First-principles data

[DFT-r2SCAN] MgAlVO4 (space group Imma): V/N = 10.1 Å^3/atom
[r2SCAN+U] Li4Ca2FeSiO8 (space group P-42m): V/N = 10.6 Å^3/atom
[r2SCAN+rVV10] yttrium oxytelluride (Y2O2Te) (space group I4/mmm): V/N = 18.9 Å^3/atom
[DFT-r2SCAN] TcPt4 (space group R-3m), non-spin-polarized: V/N = 15.1 Å^3/atom
[DFT-r2SCAN] cubic perovskite BaMoO3 (space group Pm-3m): V/N = 13.3 Å^3/atom
[r2SCAN+rVV10] ZrTiSe4 (space group P2/m): V/N = 23.9 Å^3/atom [measured: volume = 23.13 Å³/atom (diffraction)]
[DFT-r2SCAN] Ca3IrO6 (space group R-3): V/N = 13.8 Å^3/atom
[DFT-r2SCAN] CsLaO2 (space group R-3m): V/N = 21.2 Å^3/atom